Computed values

Formula; Symmetry; System; Method; Volume [Å³/atom]; observed
Fe7Co; Pmmm; -; PET-OMat-S (machine-learned potential); 10.6; -
hexagonal Ti3V2Ge3; P63/mcm, No. 193; +0.8% strain applied along the [0001] axis; DFT-PBE; 15.3; -
cinnabar-phase cadmium telluride; -; -; DFT-PBE; 31.9; CdTe (F-43m): volume 34.01 Å³/atom (diffraction)
trigonal Li2AgF3; P-3m1, No. 164; -; DFT-PBE; 10.4; -
ReSSe; P-6m2; -; PBE+D3(BJ); 17.8; -
monoclinic Cr2VTe4; C2/m, No. 12; -1% (001) biaxial strain; MACE-MPA-0 (machine-learned potential); 24.0; -
monoclinic TaNb2AsO10; Pm, No. 6; -3% strain applied along the [010] axis; PET-OMAD-S (machine-learned potential); 13.2; -
rhombohedral Y3AlO6; R3, No. 146; +1.6% (0001) biaxial strain; DFT-PBEsol; 12.7; -